DFT results

## hexagonal Re₂Pt₂N [P6₃/mmc]
DFT (r2SCAN) results
theoretical band gap: 0.00 eV

## orthorhombic MgWO₄ [Pbcn]
DFT (r2SCAN) results
bulk modulus: 124 GPa
experiment: MgWO4 (wolframite, P2/c): bulk modulus 160 GPa (powder, high-pressure x-ray diffraction)